Computed values

GGA-PBE gives the (1 1 0) facet of GaP (film 7.8 angstroms in thickness) a computed band-gap energy of 1.29 eV. In experiments on bulk GaP (F-43m), the band gap is 2.26 eV (300 K).

PET-MAD-S 1.6 (machine-learned potential) predicts that orthorhombic Si4TiV (space group No. 22) has an atomic volume of 13.1 Å³/atom.

r²SCAN gives the neutral Se vacancy (site 2 of 5) in a sheet of SSe5Sn3 (supercell size: 27 atoms) (remark: doubtful) an EA of 4.92 eV.

r²SCAN gives the (001) surface of NaBiF6 (space group Fm-3m) (13.0 Å film) an EA of 6.80 eV.

optB88-vdW gives a sheet of monoclinic Br4Nb2S3Se (space group No. 8) (2-layer) an EA of 4.37 eV.

GGA-PBE predicts that P on the Se site (site 3 of 3) in trigonal Hf4Se3Te5 (space group No. 156) (doped with 16.7% phosphorus) has a density of states N(E) averaged over approximately E_F ± 0.4 eV of 0.299 states/eV per atom.

r²SCAN gives the (11-20) surface of wurtzite SiGe (space group P63mc) (9.9 Å film, hydrogen-capped) a computed smallest direct gap of 2.106 eV.

PBE+D3(BJ) gives a sheet of rhombohedral Bi2SSe2 (space group No. 166) (1 ML) a mean NN distance of 2.873 Å, a z_max − z_min of the atomic positions of 6.858 Å and a length of lattice vector a of 4.073 Å.

revPBE gives monoclinic BaO6SbSrV (space group No. 6) a net magnetization of 0.07 μB/atom.

GGA-PBEsol predicts that the (0 0 1) facet of NTi (film 8.5 angstroms in thickness) has an E_vac − E_F of 2.90 eV. Experiment gives NTi (Fm-3m) a work function of 4.6 eV.

GGA-PBEsol predicts that cubic BaO6PbSrZr (space group No. 216) has a heat of formation of -2.57 eV atom⁻¹.

GGA-PBEsol predicts that the (0 0 1) facet of rocksalt PbSe (space group No. 225) (film 9.2 angstroms in thickness) has an EA of 3.79 eV. In experiments on PbSe (Fm-3m), the electron affinity is 4.2 eV.

r²SCAN gives the (100) surface of Ga2AlPAs2 (space group I-4m2) (4.0 Å film) (remark: doubtful: it includes the strain energy of another functional's geometry) a γ_surf of 0.65 J/m^2.

revPBE+D3(BJ) predicts that Ga2AlAs2N (space group Pm) has a density of states N(E) averaged over approximately E_F ± 0.4 eV of 0.100 states/eV per atom.

r2SCAN+SOC predicts that In on the Sn site (site 1 of 2) in triclinic C2Ge3Si3Sn2 (space group No. 1) (1-in-6 replacement) (remark: doubtful: it includes the strain energy of another functional's geometry) has a ΔE_sub of -0.18 eV.

HSE06@PBE predicts that a sheet of Bi2BrCl5 has a computed band-gap energy of 4.19 eV.

MACE-MPA-0 (machine-learned potential) predicts that the (1 0 0) facet of tetragonal LaScTe (space group No. 129) (film 11.1 angstroms in thickness) has a γ_surf of 0.73 J/m^2.

PBE0@PBE predicts that the (0 1 0) facet of orthorhombic GaInN2 (space group No. 26) (film 5.8 angstroms in thickness) has a computed band-gap energy of 2.51 eV. Experimentally, In0.5Ga0.5N (alloy, wurtzite, P63mc) has a band gap of 1.75 eV (film, 295 K, optical absorption).

HSE06@PBE predicts that rhombohedral ClHLi2 (space group No. 166) has a computed smallest direct gap of 5.124 eV.

GGA-PBEsol gives tetragonal Al2PSb (space group No. 115) a theoretical density of 3.494 g/cm³, a mean NN distance of 2.473 Å, a mean interatomic distance between phosphorus and its 4 nearest neighbouring atoms of 2.425 Å and a mean interatomic distance between antimony and its 4 nearest neighbouring atoms of 2.617 Å.

PET-OMat-S (machine-learned potential) predicts that the (1 1 0) facet of tetragonal NNb (space group No. 109) (film 5.1 angstroms in thickness) has a γ_surf of 2.53 J/m^2.

HSE06@PBE predicts that rhombohedral BiNbO6Sn2 (space group No. 146) has a computed band-gap energy of 2.80 eV.

r²SCAN predicts that a sheet of monoclinic HfS3 (space group No. 11) (1 ML) has an ionization potential of 6.20 eV.

SevenNet-l3i5 (machine-learned potential) gives a neutral B-on-P antisite in B2NP (space group R3m) (52-atom cell, from the pure elements) (remark: doubtful: it relaxed to a cell whose proportions differ from the given one's by over 8%) an E_form of 0.09 eV.

GGA-PBEsol gives monoclinic Ba4Cl5F3 (space group No. 6) an average electron effective mass of 0.88 mₑ.

PBE+D3(BJ) gives a neutral Sn vacancy in GeSi2C2Sn (space group P3m1) (24-atom cell) a density of states N(E) averaged over approximately E_F ± 0.4 eV of 0.227 states/eV per atom.

LAK gives Ag substituting for Au in β-Ti3Au (space group Pm-3n) (1 in 8) a density of states N(E) averaged over approximately E_F ± 0.4 eV of 0.993 states/eV per atom.

AM05 predicts that cubic BP (remark: doubtful: it includes the strain energy of another functional's geometry) has a heat of formation of -0.44 eV atom⁻¹. In the lab, it shows a formation enthalpy of -27.6 kcal/mol (cubic, 298 K).

GGA-PBE predicts that tetragonal AlBiW (space group No. 107) has a density of states N(E) averaged over approximately E_F ± 0.4 eV of 0.340 states/eV per atom.

GGA-PBEsol gives the (0 1 0) facet of orthorhombic BaPb (space group No. 63) (film 19.4 angstroms in thickness) a density of states N(E) averaged over approximately E_F ± 0.2 eV of 0.397 states/eV per atom.

GGA-PBE gives orthorhombic GeO4Si (space group No. 20) (remark: doubtful: it includes the strain energy of another functional's geometry) a heat of formation of -2.10 eV atom⁻¹.

PET-OMAD-S (machine-learned potential) predicts that Sn on the Sb site (6-fold site) in trigonal GeSb4Te4 (space group No. 164) (1-in-16 replacement) has a ΔE_sub of -0.43 eV.